Computed values

[PBE+U] double perovskite La2CoIrO6: average volume per atom = 12.9 Å3/atom
[r2SCAN] PbAuF8 (P-1): average volume per atom = 14.7 Å3/atom
[r2SCAN] Pb4IF7 (Cmcm): average volume per atom = 19.1 Å3/atom
[r2SCAN] LiRhS2 (R-3m): average volume per atom = 15.9 Å3/atom
[r2SCAN] SrY2O4 (Cmcm): average volume per atom = 14.9 Å3/atom; vs measured: SrY2O4 (Pnma): volume 14.58 Å³/atom (diffraction)
[r²SCANh] LiTaO2 (P63/mmc): average volume per atom = 9.4 Å3/atom
[r²SCAN+rVV10] NaCdSb (F-43m): average volume per atom = 26.4 Å3/atom
[r²SCAN+U] NiMnO3 (R3c): average volume per atom = 9.4 Å3/atom